KPtO6I (P312, trigonal) | DFT-PBEsol (remark: doubtful: two programs disagree under PBEsol) | hole eff. mass (directional harmonic avg.): 5.604 m_e
InSn7 (I-42m, tetragonal) | DFT-PBEsol | volume: 27 Å3/atom
Li2HgGeTe4 (I-42m, tetragonal) | DFT-HSE06 | enthalpy of formation: -0.5 eV/atom
ordered Sn1.25Si0.75Pb (P3m1, trigonal) | DFT-r2SCAN (remark: without LO-TO splitting) | ω_max(Γ): 318 1/cm
TiSnS2Te2 (P3m1) | HSE06+D3(BJ) | min. optical phonon freq. at Γ (imag. as negative): 28.92 1/cm
BaMn2Sb2 (I4/mmm), +3% uniaxial strain along [100] | PBEsol+DMFT (remark: not the ground state) | maximum long-time d-shell magnetic moment in the paramagnetic phase: 3.554 Bohr magnetons | largest instantaneous d-shell magnetic moment: 3.682 Bohr magnetons
TiNbAl2 (P4/mmm, tetragonal) | LAK | density of states within about 0.2 eV of the Fermi energy: 0.527 states/eV per atom | mean Fermi velocity ⟨vF⟩: 5.309 10⁵ m/s
FrCs3Br4 (Cmmm), -2.25% biaxial strain in the (010) plane, other dimensions held | DFT-PBEsol (remark: without LO-TO splitting) | ω_max(Γ): 91 1/cm
ordered FeSi0.75Ge0.25 (Im-3m, cubic) | DFT-HSE06 | bulk modulus B0: 260 GPa
Y3LuB4 (Cm) | DFT-r2SCAN | volume: 18 Å3/atom
GaBiSSe3 (P1) | DFT (LDA) | enthalpy of formation: -0.3 eV/atom
ScIn2GaN4 (C2/m, monoclinic) | DD-r²SCANH | calculated smallest valence-to-conduction band gap at the same k-point: 2.352 eV
Ti2Ir3RhSn2 (C222, orthorhombic) | DFT-PBEsol | bulk modulus B0: 231 GPa
LaSc2AlN4 (Pmmm, orthorhombic), with the lattice vectors of YSc2AlN4 | DFT-PBEsol | density of states within about 0.2 eV of the Fermi energy: 0.176 states/eV per atom
FeB-type titanium monosilicide | SevenNet-l3i5 (machine-learned potential) | min. optical phonon freq. at Γ (imag. as negative): 156.8 1/cm
bismuth dioxide (C2/c, monoclinic), +1% uniaxial strain parallel to [001] | DFT-r2SCAN | volume: 14 Å3/atom; vs expt.: unstrained BiO2 (C2/c): volume = 13.98 Å³/atom (diffraction)
Cs2MgPbSe3S (Cm, monoclinic) | DFT-PBEsol | enthalpy of formation: -0.9 eV/atom
CsNa2LaI6 (R3) | LC-ωPBE | calculated bandgap energy: 9.5 eV
Ca2In4SO7 (R3m, rhombohedral) | SevenNet-0+D3(BJ) (machine-learned potential) | enthalpy of formation: -1.9 eV/atom
Cs4KCuO2Se (P4/mmm, tetragonal) | DFT-PBEsol (remark: doubtful) | ε∞ (isotropic average): 3.669 | static refractive index n(0) averaged over directions: 1.915
Ba2FeAgO6 (Fm-3m, cubic) | DFT-HSE06 (remark: not the ground state; doubtful: the cells may be in different spin or electronic states, so their differences needn't come from the stated change) | density of states within about 0.2 eV of the Fermi energy: 0.172 states/eV per atom | near-EF spin polarization: -15.22 %
La3CuGe3 (Imm2, orthorhombic) | DFT-r2SCAN | largest Ge–ligand distance in the first coordination shell: 2.652 Å
TiSe (P63/mmc), +0.5% uniaxial strain along [0001] | DFT-PBEsol | density of states within about 0.2 eV of the Fermi energy: 0.543 states/eV per atom | mean Fermi velocity ⟨vF⟩: 2.500 10⁵ m/s | E_strain: 0.177 meV atom⁻¹ | uniaxial stress (tension positive): 1.014 GPa
CdMgSSe (P-4m2, tetragonal) | DFT-PBEsol (remark: without LO-TO splitting) | ω_max(Γ): 346 1/cm
CSi7 (Cm, monoclinic) | GFN1-xTB (tight binding) | volume: 19 Å3/atom
double perovskite tricalcium tungstate, ε_biax = +2.4% in the (100) plane | DFT-r2SCAN (remark: without LO-TO splitting) | ω_max(Γ): 792 1/cm; vs expt.: unstrained Ca3WO6 (P21/c): highest zone-centre phonon = 810 cm⁻¹ (polycrystal, Raman)
Ti2NbAu (Fm-3m, cubic) | DFT-PBEsol (remark: without LO-TO splitting) | ω_max(Γ): 240 1/cm
hexagonal cadmium telluride, +0.5% uniaxial strain parallel to [0001] | DFT-HSE06 | calculated bandgap energy: 1.5 eV; vs expt.: CdTe (wurtzite, P63mc): band gap = 1.53 eV (nanostructure, micro-photoluminescence)
Cs2H2SSe (Pm), on the lattice of Rb2H2SSe | DFT-HSE06 | calculated bandgap energy: 4.1 eV
Sb3Ga2N4As (R3m, rhombohedral) | DFT-r2SCAN | ρ: 5.503 g/cm^3 | avg. NN distance rNN: 2.089 Å | unit-cell edge length a: 3.279 Å | lattice parameter c: 61.81 Å | average distance from the Sb site to its first coordination shell: 2.373 Å
CdV2Te4 (C2/m, monoclinic) | DFT-PBEsol | enthalpy of formation: -0.3 eV/atom
W7Ge (Pm-3, cubic) | MACE-MPA-0 (machine-learned potential) | modulus of rigidity (Hill average): 99.07 GPa | E_VRH: 269.6 GPa | elastic stiffness constant C11: 521.1 GPa | elastic stiffness constant C12: 222.8 GPa | elastic stiffness constant C44: 74.92 GPa | Poisson's ratio (Voigt–Reuss–Hill average): 0.361